Computed values

According to r²SCAN, V2C [Fd-3m] has a calculated energy band gap of 0.0 eV. Measurements on VC0.5 (alloy, orthorhombic, Pbcn) find a band gap of 0 eV (a metal, no gap).

According to r²SCAN, alpha-BIBO [C2, monoclinic] has a softest optical mode frequency at q = 0 (negative if unstable) of 133.7 1/cm, a ⟨ε$_∞$⟩ of 3.310 and a directionally averaged long-wavelength refractive index of 1.819. Experiment gives it an electronic permittivity of 2.9 (monoclinic, single crystal, along b, 300 K, polarized IR reflectivity) and a refractive index of 1.8111 (at 589 nm, middle principal value).

According to PBEsol, ordered Sn$_{0.75}$Ge$_{0.25}$O$_2$ [C2/m, monoclinic] (uniaxial strain ε = -1.6% along [010]) has a largest Sn–ligand distance in the first coordination shell of 2.086 Å and a mean ε$_{trans}$ of 0.599 %.

According to HSE06, Rb$_2$FCl [P4/mmm, tetragonal] has a calculated direct gap E$_g$,dir of 6.667 eV.

According to WC, W3Ag [P2/m] has a calculated energy band gap of 0.0 eV.

At the PET-OMat-S (machine-learned potential) level, Al3InN4 [Pm-3m] (-3% uniaxial strain along [110]) shows an E$_{strain}$ of 11.94 meV atom⁻¹ and a σ (uniaxial, tension positive) of -13.48 GPa.

At the PET-OMAD-S (machine-learned potential) level, ordered In$_{0.5}$Ga$_{0.5}$Sb$_{0.75}$P$_{0.25}$ [R3m, rhombohedral] (uniaxial strain ε = +3% along [11$\bar{2}$0]) shows an E$_{strain}$ of 4.930 meV atom⁻¹ and a σ (uniaxial, tension positive) of 1.776 GPa.

According to PBE, NiPtV [Imm2, orthorhombic] (-3.6% biaxial strain parallel to (010), zero out-of-plane strain) has a nearest-neighbor distance averaged over all atoms of 2.552 Å, a shortest Ni–neighbor distance in the first coordination shell of 2.557 Å and a largest Ni–ligand distance in the first coordination shell of 2.625 Å.

According to PBEsol, ordered In$_{0.5}$Ga$_{0.5}$P [P3m1, trigonal] (ε$_{biax}$ = -1.2% in the (0001) plane) has an a-axis lattice constant of 3.938 Å, a lattice parameter c of 6.632 Å, a theoretical density of 4.596 g/cc, a nearest-neighbor distance averaged over all atoms of 2.394 Å, a shortest P–neighbor distance in the first coordination shell of 2.352 Å and a largest P–ligand distance in the first coordination shell of 2.540 Å.

At the PET-OMat-S (machine-learned potential) level, Co$_{12}$W$_2$TaTi [Amm2, orthorhombic] shows a Hill-averaged shear modulus G$_H$ of 127.0 GPa, a VRH-averaged elastic modulus E of 320.4 GPa, a VRH Poisson's ratio of 0.262, a longitudinal sound speed in the polycrystalline material of 5.820 km s⁻¹, a transverse acoustic velocity v$_T$ in polycrystalline form of 3.306 km s⁻¹ and a θ$_D$^el of 482.7 K.

According to PBEsol, SiC3 [R3m] (+0.75% biaxial strain in the (0001) plane) has a calculated direct gap E$_g$,dir of 2.987 eV.

According to SCAN, ordered AlAs$_{0.25}$Sb$_{0.75}$ [I$\bar{4}$2m, tetragonal] (+2.4% biaxial strain parallel to (001), zero out-of-plane strain) has a conduction-band effective mass of 0.15 m0.

At the PET-MAD-S 1.6 (machine-learned potential) level, Ca$_4$AsNbS$_8$ [C2/m, monoclinic] shows a volume of 23 A^3/atom.

According to PBEsol, Zr$_2$ScKO$_6$ [Amm2, orthorhombic] has a conduction-band effective mass of 1.48 m0.

At the LDA level, Hf2ZrTiN4 [Cm] (+3% biaxial strain in the (001) plane) shows a volume of 11 A^3/atom.

According to PBE, TaNbIn2Se4 [P-6m2] (at 1.5 GPa) has a near-Fermi-level density of states (DOS, window half-width ≈ 0.4 eV) of 0.363 states/eV per atom.

According to TPSS, RuCo [Pm$\bar{3}$m, cubic] has a magnetization M of 0.9 Bohr magnetons per atom.

According to LDA, SnBaO$_2$ [P4mm, tetragonal] has a formation energy from the elements of -2.2 eV/atom.

At the HSE06@PBE level, ordered Si$_{0.5}$Ge$_{0.5}$ [P3m1, trigonal] (uniaxial strain ε = -1% along [1$\bar{1}$00]) shows a calculated direct gap E$_g$,dir of 1.178 eV.

At the PET-OMAD-S (machine-learned potential) level, rhombohedral CsGeBr3 [R3m] (-1% biaxial strain in the (0001) plane) shows a volume of 33 A^3/atom.

According to PBE, EuNi2Ge2 [I4/mmm] (remark: doubtful) has a near-Fermi-level density of states (DOS, window half-width ≈ 0.2 eV) of 1.322 states/eV per atom and a spin polarization ratio near the Fermi energy of 45.81 %.

At the PBEsol level, B27 titanium monosilicide (ε$_{biax}$ = +2% in the (001) plane) shows a largest Si–ligand distance in the first coordination shell of 2.754 Å and an out-of-plane strain ε$_⊥$ for the (001) orientation of -0.975 %.

According to PBE+U, Nb$_2$EuRb$_2$O$_7$ [I4/mmm, tetragonal] has a maximum local spin moment of 6.640 Bohr magnetons.

At the PBE level, Hf$_3$La$_2$SrO$_9$ [P$\bar{3}$m1, trigonal] shows a near-Fermi-level density of states (DOS, window half-width ≈ 0.4 eV) of 0.427 states/eV per atom.